DFT results

We ran MACE-MPA-0 (machine-learned potential) on tetragonal Sn2ZnMgSb4 (#82) (remark: without LO-TO splitting) and found that its highest zone-center phonon frequency is 257 cm⁻¹.
When rock-salt LaAs ((001) biaxial strain, ε = -3.6%) is calculated with LDA (remark: without LO-TO splitting), the highest zone-center phonon frequency is 176 cm⁻¹.
When trigonal ordered Sn0.25Si0.25Ge0.5 (#156) (under uniaxial strain of +2.4% in the [11-20] direction) is calculated with PET-MAD-S 1.6+D3(BJ) (machine-learned potential) (remark: without LO-TO splitting), the highest zone-center phonon frequency is 386 cm⁻¹.
In the lab, unstrained GaAs (F-43m) shows a highest zone-centre phonon of 268.2 cm⁻¹ (far-infrared ellipsometry). When cubic GaAs (#216) (lattice parameters set to GaP values) is calculated with PBE (remark: without LO-TO splitting), the highest zone-center phonon frequency is 295 cm⁻¹.
When tetragonal ZrHfSr3O7 (#107) is calculated with SevenNet-l3i5 (machine-learned potential) (remark: without LO-TO splitting), the highest zone-center phonon frequency is 680 cm⁻¹.
Experimentally, Li3AlH6 (R-3) has a highest zone-centre phonon of 1604 cm⁻¹ (Raman). When Li3AlH6 (R-3) is calculated with PBEsol (remark: without LO-TO splitting), the highest zone-center phonon frequency is 1615 cm⁻¹.
We ran r²SCAN on orthorhombic ordered Sn0.5Si0.5O2 (#65) (sheared by +2.25% between the [001] and [010] axes) (remark: without LO-TO splitting) and found that its highest zone-center phonon frequency is 858 cm⁻¹.
We ran MACE-MPA-0 (machine-learned potential) on trigonal ordered Ta0.5Nb0.5N (#156) (remark: without LO-TO splitting) and found that its highest zone-center phonon frequency is 480 cm⁻¹.
When rock-salt LaTe (#225) is calculated with MACE-MPA-0 (machine-learned potential) (remark: without LO-TO splitting), the highest zone-center phonon frequency is 133 cm⁻¹.
We ran r²SCAN on fluorite-type CoSi2 (#225) (+1% strain along [111], no Poisson relaxation) (remark: without LO-TO splitting) and found that its highest zone-center phonon frequency is 343 cm⁻¹.
When trigonal ordered WS1.5Se0.5 (#156) ((0001) biaxial strain, ε = -1.2%) is calculated with PBE+D3(BJ) (remark: without LO-TO splitting), the highest zone-center phonon frequency is 436 cm⁻¹.
When omeiite (OsAs2) (Pnnm) (+0.5% biaxial strain in the (010) plane) is calculated with MACE-MPA-0 (machine-learned potential) (remark: without LO-TO splitting), the highest zone-center phonon frequency is 294 cm⁻¹.
We ran PBE on CuAu-ordered Ga0.5Al0.5N (#115) ((001) biaxial strain, ε∥ = +2%, ε⊥ = 0) (remark: without LO-TO splitting) and found that its highest zone-center phonon frequency is 634 cm⁻¹.
When L12 Ag3Mg is calculated with EAM (force field) (remark: without LO-TO splitting), the highest zone-center phonon frequency is 275 cm⁻¹.
When tetragonal HfTiCN (#123) ((001) biaxial strain, ε = +1%) is calculated with PBE (remark: without LO-TO splitting), the highest zone-center phonon frequency is 618 cm⁻¹.
We ran PET-MAD-S 1.6 (machine-learned potential) on Pd6GeSi2 (P-6) (remark: without LO-TO splitting) and found that its highest zone-center phonon frequency is 357 cm⁻¹.
In experiments on TiO2 (P42/mnm), the highest zone-centre phonon is 828 cm⁻¹ (300 K, polarised Raman). When columbite TiO2 is calculated with rigid-ion Morse (force field) (remark: without LO-TO splitting), the highest zone-center phonon frequency is 853 cm⁻¹.
When hexagonal Ba (#194) is calculated with PBE (remark: without LO-TO splitting), the highest zone-center phonon frequency is 70 cm⁻¹.
We ran PBEsol on rhombohedral ordered KCl0.5Br0.5 (#166) ((0001) biaxial strain, ε∥ = -3%, ε⊥ = 0) (remark: without LO-TO splitting) and found that its highest zone-center phonon frequency is 157 cm⁻¹.
We ran PET-OMAD-S (machine-learned potential) on orthorhombic InScLuN3 (#44) (remark: without LO-TO splitting) and found that its highest zone-center phonon frequency is 519 cm⁻¹.
We ran PBE on D022 Ga3Ta ((001) biaxial strain, ε = +2%) (remark: without LO-TO splitting) and found that its highest zone-center phonon frequency is 189 cm⁻¹.
When cubic CaCsH3 (#221) is calculated with LDA (remark: without LO-TO splitting), the highest zone-center phonon frequency is 1110 cm⁻¹.
When rhombohedral Rh2S3 (#167) is calculated with vdW-DF (remark: without LO-TO splitting), the highest zone-center phonon frequency is 389 cm⁻¹.
We ran PET-OMat-S (machine-learned potential) on TiGe3 (Pm-3n) (remark: without LO-TO splitting) and found that its highest zone-center phonon frequency is 246 cm⁻¹.